First-principles data

Calculations on ordered Hg0.375Zn0.625S (Pm, No. 6) (+3% strain applied along the [010] axis) with Stillinger-Weber (force field) yield a volume of 22 Å³ per atom. As measured, Se (P21/c) has a volume of 30.28 Å³/atom (diffraction). With BLYP, we obtain for elemental selenium (Pm-3m, No. 221) a volume of 25 Å³ per atom. With PBE, we obtain for ordered Cs3Cd0.5Zn0.5Br5 (I-42m, No. 121) ((001) in-plane biaxial strain of +1%) a volume of 43 Å³ per atom. Calculations on InGa2Al2P5 (Imm2) with LDA yield a volume of 21 Å³ per atom. With PET-MAD-S 1.6 (machine-learned potential), we obtain for TiTaN2 (P-6m2, No. 187) (at 4 GPa) a volume of 10 Å³ per atom. With MACE-MPA-0 (machine-learned potential), we obtain for MgZn2O3 (P6_3mc, No. 186) a volume of 12 Å³ per atom. Calculations on Mo2CoNiSi2 (R-3m, No. 166) ((0001) in-plane biaxial strain of -1%) with PBEsol yield a volume of 14 Å³ per atom. Calculations on rock-salt HfC (Fm-3m) with PBEsol yield a volume of 12 Å³ per atom. Experiment gives MgS (Fm-3m) a volume of 17.61 Å³/atom (diffraction). With PET-OMAD-S (machine-learned potential), we obtain for rock-salt magnesium monosulfide a volume of 17 Å³ per atom. Calculations on PtCuCo (F-43m, No. 216) with PBE yield a volume of 15 Å³ per atom. With r2SCAN+rVV10, we obtain for zinc-blende SiGe (F-43m) a volume of 21 Å³ per atom. As measured, TmAs (Fm-3m) has a volume of 23.28 Å³/atom (diffraction). Calculations on rock-salt TmAs (Fm-3m) with PET-OMat-S (machine-learned potential) yield a volume of 24 Å³ per atom. Experiment gives TiSO5 (Pnma) at ambient pressure a volume of 12.95 Å³/atom (298 K, diffraction). With PBEsol, we obtain for TiSO5 (Pnma, No. 62) (at 6 GPa) a volume of 13 Å³ per atom. With PET-OMat-S (machine-learned potential), we obtain for Mn2SeTe (Cm) (+2% biaxial strain in the (010) plane) a volume of 29 Å³ per atom. Calculations on ZrNbCN (P4/mmm, No. 123) with vdW-DF-cx yield a volume of 12 Å³ per atom. With PET-OMat-S (machine-learned potential), we obtain for ordered Si0.5Ge0.5O2 (P2_1/c, No. 14) a volume of 9 Å³ per atom. With PET-OMat-S (machine-learned potential), we obtain for Pb2TiVO6 (P4/mmm, No. 123) a volume of 12 Å³ per atom. Calculations on In6P5As (P3m1, No. 156) with PET-MAD-S 1.6 (machine-learned potential) yield a volume of 26 Å³ per atom. Calculations on InAl5 (C2/m) (+1.5% uniaxial strain along [001]) with PBEsol yield a volume of 18 Å³ per atom. Calculations on CuCrAsI (R3m, No. 160) ((0001) in-plane biaxial strain of +1%) with CHGNet 0.3.0 (machine-learned potential) yield a volume of 25 Å³ per atom. With vdW-DF2, we obtain for Ti2GeO6 (C2) a volume of 17 Å³ per atom. With LDA, we obtain for HfWO5 (Pmn21) (+1% biaxial strain in the (010) plane) a volume of 14 Å³ per atom. With PET-OMat-S (machine-learned potential), we obtain for ordered Ga0.5Al0.5N (P3m1, No. 156) ((0001) in-plane biaxial strain of +1%) a volume of 11 Å³ per atom. Calculations on Ca3Cu2NiSn3 (Imm2, No. 44) with PBE yield a volume of 22 Å³ per atom. Calculations on SrBiCuS3 (Cmcm) with PBE yield a volume of 23 Å³ per atom. With PET-OMAD-S (machine-learned potential), we obtain for ordered YAlGe0.5Si0.5 (Amm2, No. 38) (at 16 GPa) a volume of 17 Å³ per atom. With PBE, we obtain for Ca2CdGe (Fmmm, No. 69) a volume of 26 Å³ per atom. Experiment gives unstrained Hg2SO4 (P2/c) a volume of 16.61 Å³/atom (diffraction). Calculations on mercurous sulphate (P2/c, No. 13) ((001) in-plane biaxial strain of -3%) with rev-vdW-DF2 yield a volume of 17 Å³ per atom. With PBE, we obtain for ordered Zr0.5Hf0.5C (P4/mmm, No. 123) a volume of 13 Å³ per atom. With PBEsol, we obtain for SiSn (F-43m) a volume of 27 Å³ per atom. When WO3 (P6/mmm) is measured, the volume is 14.99 Å³/atom (diffraction). With r2SCAN, we obtain for h-tungstic oxide (P6/mmm, No. 191) a volume of 15 Å³ per atom. As measured, unstrained BiTe (P-3m1) has a volume of 33.94 Å³/atom (diffraction). With PET-OMat-S+D3(BJ) (machine-learned potential), we obtain for BiTe (P-3m1) (-0.5% biaxial strain in the (0001) plane) a volume of 34 Å³ per atom.